First-principles data

crystal	space group	system	theory	calculated energy band gap [eV]	measured
Li2MgHfSe4	P2/m	-	r2SCAN+rVV10	1.09	-
WO3	Pbcm, no. 57	-	HISS+SOC	3.24	WO3 (P21/c): band gap 2.6 eV (n-type)
ordered Hf0.5Ti1.5Zn	P4mm, no. 99	-	HSE	0.00	-
LaNi3Zn2	Cmmm	-	GGA-PBEsol	0.00	-
Cu3Sn	P63/mmc, no. 194	-1.5% isotropic strain within the (11-20) plane	r²SCAN	0.00	unstrained Cu3Sn (Cmcm): band gap 0 eV (metallic, no gap)
half-Heusler ZrPtSn	-	[001] axis strained uniaxially by -3%	GGA-PBEsol	0.87	-
InSH	P-6m2, no. 187	cell parameters taken from LaSH	HSE	0.00	-
CsRbH4N2	Pm, no. 6	-3% isotropic strain within the (001) plane	DD-r2SCANH	5.20	-